Computed values

## CuGaSSe, ultrathin sheet
GGA-PBE results
remark: without LO-TO splitting
ω$_{max}$(Γ): 297 cm⁻¹

## lanthanum niobate in P$\bar{4}$m2, using the YNbO$_4$ cell parameters
SevenNet-0 (machine-learned potential) results
remark: doubtful; without LO-TO splitting
ω$_{max}$(Γ): 678 cm⁻¹
measured: LaNbO4 (C2/c): highest zone-centre phonon 803 cm⁻¹ (at room temperature, by Raman spectroscopy, on a polycrystal)

## WGeSi in I4mm
GGA-PBE results
remark: without LO-TO splitting
ω$_{max}$(Γ): 356 cm⁻¹

## Ge5Si in P-62m
MACE-MPA-0 (machine-learned potential) results
remark: without LO-TO splitting
ω$_{max}$(Γ): 392 cm⁻¹

## B2 cesium chloride
GGA-PBE results
remark: without LO-TO splitting
ω$_{max}$(Γ): 74 cm⁻¹
measured: CsCl (Pm-3m): highest zone-centre phonon 101 cm⁻¹ (film, far-infrared transmission)

## strontium zirconate in Pm$\bar{3}$m, external pressure of 5 GPa
r²SCAN results
remark: without LO-TO splitting
ω$_{max}$(Γ): 605 cm⁻¹

## phosphorus, ultrathin sheet, uniaxial strain of +1.6% parallel to the shortest primitive vector, no Poisson relaxation
GGA-PBEsol results
remark: without LO-TO splitting
ω$_{max}$(Γ): 453 cm⁻¹

## Cu$_2$InGaO$_4$ (copper indium gallium oxide) in P$\bar{3}$m1, +2.4% (10$\bar{1}$0) biaxial strain
GGA-PBE results
remark: without LO-TO splitting
ω$_{max}$(Γ): 641 cm⁻¹

## intermetallic Ta$_4$Co$_7$Ag in C2/m
PET-OMat-S (machine-learned potential) results
remark: without LO-TO splitting
ω$_{max}$(Γ): 388 cm⁻¹

## ordered W$_{0.5}$Mo$_{0.5}$Se$_3$ in Amm2
GGA-PBEsol results
remark: without LO-TO splitting
ω$_{max}$(Γ): 292 cm⁻¹

## GaSc$_6$AlN$_8$ (gallium scandium aluminum nitride) in Pmm2
MACE-MPA-0 (machine-learned potential) results
remark: without LO-TO splitting
ω$_{max}$(Γ): 644 cm⁻¹

## gallium nitride, +3% (11$\bar{2}$0) biaxial strain
Tersoff (force field) results
remark: without LO-TO splitting
ω$_{max}$(Γ): 753 cm⁻¹
measured: unstrained GaN (P63mc): highest zone-centre phonon 692 cm⁻¹ (300 K, inelastic x-ray scattering)

## wurtzite CdSe in P63mc, +1% uniaxial strain along [0001], other dimensions held
PET-OMat-S+D3(BJ) (machine-learned potential) results
remark: without LO-TO splitting
ω$_{max}$(Γ): 182 cm⁻¹

## Sn$_2$SiGeSe$_8$ in Imm2
MACE-MPA-0 (machine-learned potential) results
remark: without LO-TO splitting
ω$_{max}$(Γ): 259 cm⁻¹

## PbSiC$_2$ in P$\bar{4}$m2
GGA-PBEsol results
remark: without LO-TO splitting
ω$_{max}$(Γ): 677 cm⁻¹

## intermetallic NiCuAl$_2$ in P4/mmm, -1% (100) biaxial strain
MACE-MPA-0 (machine-learned potential) results
remark: without LO-TO splitting
ω$_{max}$(Γ): 336 cm⁻¹

## ScInAlN$_3$ (scandium indium aluminum nitride) in Imm2
SevenNet-l3i5+D3(BJ) (machine-learned potential) results
remark: without LO-TO splitting
ω$_{max}$(Γ): 604 cm⁻¹

## ScAlPAs in Pmn21
GGA-PBEsol results
remark: without LO-TO splitting
ω$_{max}$(Γ): 407 cm⁻¹

## lead selenide in Cmcm, uniaxially strained by -1.2% along [100]
DFT-LDA results
remark: without LO-TO splitting
ω$_{max}$(Γ): 142 cm⁻¹

## zinc-blende cadmium oxide
r²SCAN results
remark: without LO-TO splitting
ω$_{max}$(Γ): 343 cm⁻¹
measured: CdO (rocksalt, Fm-3m): highest zone-centre phonon 262 cm⁻¹ (infrared measurements)

## SiS2 in P42/nmc, on the lattice of GeS2
PBE+D3(BJ) results
remark: without LO-TO splitting
ω$_{max}$(Γ): 601 cm⁻¹
measured: unstrained SiS2 (bulk chain structure of edge-sharing tetrahedra, Ibam): highest zone-centre phonon 630 cm⁻¹ (Raman)

## K3Au3Sb2 in R-3m, +1.5% uniaxial strain along [0001]
GGA-PBE results
remark: without LO-TO splitting
ω$_{max}$(Γ): 178 cm⁻¹

## zircon-type hafnium silicate
PET-MAD-S 1.6 (machine-learned potential) results
remark: without LO-TO splitting
ω$_{max}$(Γ): 1000 cm⁻¹
measured: highest zone-centre phonon 1022 cm⁻¹ (powder, Raman spectroscopy)

## intermetallic TiWRu$_2$ in P4/mmm
GGA-PBEsol results
remark: without LO-TO splitting
ω$_{max}$(Γ): 271 cm⁻¹

## Ga2Al2P3As in Amm2, +1.8% shear strain between [001] and [010]
GGA-PBEsol results
remark: without LO-TO splitting
ω$_{max}$(Γ): 428 cm⁻¹

## intermetallic AuNiIn in P6$_3$/mmc
SevenNet-0 (machine-learned potential) results
remark: without LO-TO splitting
ω$_{max}$(Γ): 148 cm⁻¹

## cubic BaZrO3 in Pm-3m, -1.2% biaxial strain in the (110) plane
GGA-PBE results
remark: without LO-TO splitting
ω$_{max}$(Γ): 504 cm⁻¹
measured: unstrained BaZrO3 (cubic perovskite, Pm-3m): highest zone-centre phonon 516 cm⁻¹ (single crystal, infrared reflectivity with Kramers-Kronig analysis)

## ZnSnPAs in Pmm2, [010] axis strained by +1%, remaining dimensions unchanged
GGA-PBE results
remark: without LO-TO splitting
ω$_{max}$(Γ): 296 cm⁻¹

## ordered In$_{0.5}$Ga$_{0.5}$N in P3m1, +1.2% [0001]/[1$\bar{1}$00] shear strain
DFT-LDA results
remark: without LO-TO splitting
ω$_{max}$(Γ): 668 cm⁻¹

## zinc telluride in P6$_4$22
MACE-MPA-0 (machine-learned potential) results
remark: without LO-TO splitting
ω$_{max}$(Γ): 178 cm⁻¹
measured: ZnTe (zinc blende, F-43m): highest zone-centre phonon 177 cm⁻¹ (single crystal, 300 K, off-resonance Raman)

## HfTaTi2Si4 in Pmmm
PET-MAD-S 1.6 (machine-learned potential) results
remark: without LO-TO splitting
ω$_{max}$(Γ): 391 cm⁻¹

## wurtzite indium antimonide, -1.5% (0001) biaxial strain
r²SCAN+rVV10 results
remark: without LO-TO splitting
ω$_{max}$(Γ): 185 cm⁻¹
measured: unstrained InSb (zincblende, F-43m): highest zone-centre phonon 179.6 cm⁻¹ (300 K, polarized micro-Raman)